| Formula | Space group | Theory | Remark | Formation enthalpy [eV per atom] | experiment |
|---|---|---|---|---|---|
| KNbO$_3$ | #38 | optB88-vdW | - | -2.89 | formation enthalpy -2.769 eV/atom (orthorhombic perovskite, powder, 298 K, oxide melt solution calorimetry with thermochemical cycle) |
| ZnSe$_2$O$_5$ | #60 | RPBE | doubtful: it includes the strain energy of another functional's geometry | -0.48 | formation enthalpy -888.3 kJ/mol (single crystal, 298.15 K, solution calorimetry) |
| MoCoAl$_2$ | #123 | DFT (PBE) | doubtful: it includes the strain energy of another functional's geometry | -0.32 | - |
| Mn$_3$ZnN | #221 | DFT (r2SCAN) | not the ground state; doubtful: it includes the strain energy of another functional's geometry | -0.28 | - |
| MnCa$_4$S$_5$ | #187 | SevenNet-l3i5 (machine-learned potential) | - | -1.69 | - |
| Hf2PtNiSi2 | P21/m | SevenNet-l3i5 (machine-learned potential) | - | -1.01 | - |
| Ru$_3$Cu$_2$ | #164 | DFT (PBE) | - | 0.80 | - |
| MgTiS$_3$ | #8 | DFT (r2SCAN) | - | -1.46 | - |
| SiTeO$_4$ | #65 | MACE-MPA-0 (machine-learned potential) | - | -1.71 | - |
| Pb$_2$SSe | #129 | DFT (r2SCAN) | - | -0.67 | - |
| TlAlPAs | #160 | DFT (LDA) | - | -0.12 | - |
| W3TaSi5 | Cm | DFT (r2SCAN) | - | -0.22 | - |
| LaYAl$_2$O$_6$ | #123 | MS2 | doubtful: it includes the strain energy of another functional's geometry | -3.50 | - |
| PbCd$_2$SSe$_2$ | #164 | DFT (PBE) | - | -0.51 | - |
| SrSm$_3$Mn$_4$O$_{12}$ | #6 | PBE+U | - | -2.87 | - |
| NiAs-type CoSb | #194 | DFT (r2SCAN) | - | -0.06 | formation enthalpy -41.8 kJ/mol (hexagonal, 298 K) |
| K8Te3Se | Pm-3m | DFT (PBEsol) | doubtful: it includes the strain energy of another functional's geometry | -1.01 | - |
| InGaAlSb$_3$ | #156 | PET-MAD-S 1.6 (machine-learned potential) | - | -0.23 | - |
| ErNbC2 | R-3m | DFT (r2SCAN) | doubtful: it includes the strain energy of another functional's geometry | -0.62 | - |
| BiScPI | #156 | DFT (LDA) | doubtful: it includes the strain energy of another functional's geometry | -0.48 | - |
| V$_2$WMoSi$_8$ | #35 | PET-OMAD-S (machine-learned potential) | - | -0.54 | - |
| Zn2Cd2SeTe3 | C2 | DFT (PBEsol) | - | -0.44 | - |
| PbMnCl$_6$ | #51 | MACE-MPA-0 (machine-learned potential) | doubtful: it includes the strain energy of another functional's geometry | -0.91 | - |
| RuCuGa$_6$ | #187 | DFT (PBEsol) | - | -0.08 | - |